First-principles data

Nowotny–Juza lithium zinc phosphide
functional: PBEsol on HSE06 bands + spin-orbit coupling
μ_n (directional avg., T = 300 K): 239.4 cm2/V·s
direction-averaged hole drift mobility at 300 K: 138.1 cm2/V·s
experimental value: electron mobility 5.7 cm²/(V s), hole mobility 25 cm²/(V s) (295 K, Hall mobility, van der Pauw Hall effect)

Nb2Pd in P4/nmm, no. 129, pressurized to 2 GPa
functional: DFT-r2SCAN
lowest optical phonon frequency at Γ (imaginary shown as negative): 71.46 cm^-1

Lu3MgO in Pmmm, no. 47
functional: SevenNet-l3i5 (machine-learned potential)
remark: doubtful: it relaxed to a cell whose proportions differ from the given one's by over 8%; without LO-TO splitting
ω_max(Γ): 378 cm^-1

ordered Hf0.5Ti0.5Au in P4mm, no. 99, pressurized to 5 GPa
functional: r2SCAN+SOC
volume per atom: 17.4 Å³ per atom